Simulation summary

L21 Co2FeAl / r²SCAN / average Fermi velocity: 6.204 10⁵ m/s / largest local magnetic moment (spin contribution): 2.914 Bohr magnetons; vs measured: CoFe0.5Al0.5 (Pm-3m): ordered moment = 2.68 μB (film, 10 nm, for Fe, 300 K, XMCD sum rules)
MoS3 (#221) / r²SCAN / DOS at the Fermi level: 0.689 states/eV per atom / average Fermi velocity: 5.476 10⁵ m/s
BaSrZr2O6 (#123) / PBE (remark: doubtful) / harmonic mean of the directional hole effective masses: 1.167 m0
TaNb5P6 (#44), +2.4% biaxial strain in the (010) plane, other dimensions held / LDA / DOS within ~0.4 eV of E_F: 0.296 states/eV per atom
SnGe4SiN8 (C2/m), +1.2% biaxial strain in the (010) plane / PBE / conduction-band effective mass: 0.17 m0
Ni / PET-OMat-S (machine-learned potential) / G_H: 93.11 GPa / polycrystalline Young's modulus (Hill): 242.8 GPa / elastic stiffness constant C11: 283.6 GPa / elastic stiffness constant C12: 168.2 GPa / elastic stiffness constant C44: 128.3 GPa; vs measured: shear modulus = 76 GPa (typical value), Young's modulus = 200 GPa (fcc), C11 = 245 GPa (fcc), C12 = 147.3 GPa (cubic, single crystal, 298 K), C44 = 124 GPa (cubic, single crystal, 298 K, adiabatic)
siderite (FeCO3), no spin / r²SCAN / calculated band gap E_g: 1.43 eV
dhcp Co / EAM (force field) / lowest zone-center optical phonon frequency (negative if imaginary): 91.33 cm^-1
AgCrS2 (#166), on the lattice of AuCrS2 / PBE (remark: doubtful) / harmonic mean of the directional hole effective masses: 2.282 m0
LuBi2O4Cl (P4/mmm), -1.5% biaxial strain in the (001) plane / PBE / V/N: 16.5 Å³ per atom; vs measured: unstrained LuBi2O4Cl (P4/mmm): volume = 16.18 Å³/atom (diffraction)
ordered Ge0.5Si0.5O2 (#65), +2% uniaxial strain along [100], other dimensions held / revPBE+D3(BJ) / energy difference ΔE with respect to the unstrained lattice: 5.679 meV per atom / axial stress under uniaxial loading (tensile positive): 10.16 GPa
TiSi (Cmmm), +2.25% biaxial strain in the (001) plane / PBEsol / DOS within ~0.2 eV of E_F: 0.576 states/eV per atom / energy difference ΔE with respect to the unstrained lattice: 9.608 meV per atom / avg. in-plane stress (+ = tension): 4.581 GPa